1. PdHf5 (Cmmm), [100] axis strained by +1%, remaining dimensions unchanged: r²SCAN average DOS within approximately ±0.2 eV of the Fermi level 1.133 states/eV per atom, elastic strain energy 1.296 meV/atom, uniaxial tensile stress (negative in compression) 1.964 GPa
2. Ni2YB2C (I4/mmm), [001]–[100] shear strain: +4.5%: LDA average DOS within approximately ±0.2 eV of the Fermi level 0.492 states/eV per atom, elastic strain energy 4.337 meV/atom, τ_shear 3.012 GPa
3. Cr2GaN (R3m): PBEsol average DOS within approximately ±0.2 eV of the Fermi level 0.950 states/eV per atom, ⟨v_F⟩ 2.342 10⁵ m/s, spin polarization around the Fermi energy 9.36 %, max. atomic spin moment m_s 0.302 Bohr magnetons, energy relative to the P63/mmc phase 27.14 meV/atom; vs expt.: Cr2GaN (P63/mmc): ordered moment 1.56 μB (for Cr, 6 K, neutron powder diffraction)
4. Ga3CuNd (I4mm): rMS-RPBEl average DOS within approximately ±0.2 eV of the Fermi level 0.740 states/eV per atom, spin polarization around the Fermi energy 56.91 %, max. atomic spin moment m_s 2.897 Bohr magnetons; vs expt.: ordered moment 2.13 μB (single crystal, for Nd, 0.3 K, single-crystal neutron diffraction)
5. Sn2Ni3Cu2 (C2/m), under 6 GPa pressure: PBEsol average DOS within approximately ±0.2 eV of the Fermi level 0.581 states/eV per atom
6. Al5FeRe4 (P4/mmm): PBEsol average DOS within approximately ±0.2 eV of the Fermi level 1.058 states/eV per atom
7. IrHf2Ge2 (P4/mbm): vdW-DF2 average DOS within approximately ±0.2 eV of the Fermi level 0.482 states/eV per atom
8. V3Hf3GeSi2 (P-62m): r²SCAN average DOS within approximately ±0.2 eV of the Fermi level 0.719 states/eV per atom, spin polarization around the Fermi energy 11.04 %, modulus of rigidity (Hill average) 103.1 GPa, polycrystalline Young's modulus (Hill) 250.7 GPa, elastic stiffness constant C11 273.4 GPa, elastic stiffness constant C12 67.76 GPa
9. Pt6CaB2 (P6/mmm), under 3 GPa pressure: r²SCAN average DOS within approximately ±0.2 eV of the Fermi level 0.282 states/eV per atom
10. Bi3In3Au (Fmm2), same cell size and shape as CuIn3Bi3: HSE06 average DOS within approximately ±0.2 eV of the Fermi level 0.377 states/eV per atom
11. FeLa2MgO6 (C2/m), under 6 GPa pressure: r²SCAN (remark: doubtful: the run may have ended in a false, metastable or unconverged electronic or spin state) average DOS within approximately ±0.2 eV of the Fermi level 0.406 states/eV per atom, spin polarization around the Fermi energy -100 %
12. Bi3Sb2Se2 (C2/m), same cell size and shape as Bi3Sb2Te2: PBEsol average DOS within approximately ±0.2 eV of the Fermi level 0.351 states/eV per atom
13. ZrTi2Se4Te2 (P-3m1): r²SCAN average DOS within approximately ±0.2 eV of the Fermi level 0.261 states/eV per atom
14. ZrPbPI (R3m): LDA average DOS within approximately ±0.2 eV of the Fermi level 0.661 states/eV per atom, ⟨v_F⟩ 2.288 10⁵ m/s
15. Ga2AgMn (P4/mmm): PBEsol+SOC average DOS within approximately ±0.2 eV of the Fermi level 0.423 states/eV per atom, max. atomic spin moment m_s 2.179 Bohr magnetons, maximum magnitude of the site-projected orbital moment 0.013 Bohr magnetons
16. TaSnTiTe6 (P3m1): SCAN+rVV10 average DOS within approximately ±0.2 eV of the Fermi level 0.559 states/eV per atom
17. Cu5Pt3 (Cmmm): HSE06 average DOS within approximately ±0.2 eV of the Fermi level 0.354 states/eV per atom
18. ordered Zn4Al0.5Ga0.5 (C2/m), (001) in-plane biaxial strain of -0.5%: PBEsol average DOS within approximately ±0.2 eV of the Fermi level 0.291 states/eV per atom, elastic strain energy 0.372 meV/atom, average in-plane stress (tensile positive) -0.744 GPa
19. NiGe (P213), +2% uniaxial strain along [111]: OFR2 (remark: doubtful: the average over energy may be far from the value at the Fermi level itself, and can even change the other way) average DOS within approximately ±0.2 eV of the Fermi level 0.421 states/eV per atom
20. Ge3SSe3Te2 (P3m1), (0001) in-plane biaxial strain of -3.6%: r2SCAN+rVV10 average DOS within approximately ±0.2 eV of the Fermi level 0.457 states/eV per atom
21. Zr3W2 (I4/mmm), +1.6% uniaxial strain along [001]: r²SCAN average DOS within approximately ±0.2 eV of the Fermi level 1.392 states/eV per atom, elastic strain energy 1.036 meV/atom, uniaxial tensile stress (negative in compression) 1.262 GPa
22. PtPdB (P2/m), (001) in-plane biaxial strain of +0.75%: PBEsol average DOS within approximately ±0.2 eV of the Fermi level 0.278 states/eV per atom, elastic strain energy 0.836 meV/atom, average in-plane stress (tensile positive) 1.255 GPa
23. In3Au3Ni3Cu (P3m1): r²SCAN average DOS within approximately ±0.2 eV of the Fermi level 0.442 states/eV per atom
24. GaAuSeTe (P-6m2): BEEF-vdW average DOS within approximately ±0.2 eV of the Fermi level 0.395 states/eV per atom
25. In4SrAs2 (C2/m), same cell size and shape as BaIn4As2: r²SCAN average DOS within approximately ±0.2 eV of the Fermi level 0.394 states/eV per atom
26. Fe3IrN (Pm-3m): optB88-vdW average DOS within approximately ±0.2 eV of the Fermi level 1.028 states/eV per atom, spin polarization around the Fermi energy -18.98 %, max. atomic spin moment m_s 2.210 Bohr magnetons
27. Ti3Mo2Al (P4/mmm), at 8 GPa: optB88-vdW average DOS within approximately ±0.2 eV of the Fermi level 1.032 states/eV per atom
28. Pd4In (Imma): LDA average DOS within approximately ±0.2 eV of the Fermi level 0.773 states/eV per atom
29. GaAl2BP4 (Imm2): LDA average DOS within approximately ±0.2 eV of the Fermi level 0.254 states/eV per atom
30. Al6CuIr3 (P3m1), (0001) in-plane biaxial strain of +1%: PBEsol average DOS within approximately ±0.2 eV of the Fermi level 0.419 states/eV per atom, elastic strain energy 2.736 meV/atom, average in-plane stress (tensile positive) 2.882 GPa
31. VMo4N4 (I4/m): HSE06 average DOS within approximately ±0.2 eV of the Fermi level 0.244 states/eV per atom
32. AuSrP (I-4m2): AM05+U+SOC average DOS within approximately ±0.2 eV of the Fermi level 0.199 states/eV per atom